How well do first-principles methods describe La2Ni2In (P4/mbm)?

Debye temperature
- calculated, r2SCAN: 224 K
- experiment: 226 K (tetragonal Mo2FeB2 type, single crystal, calorimetric, specific heat)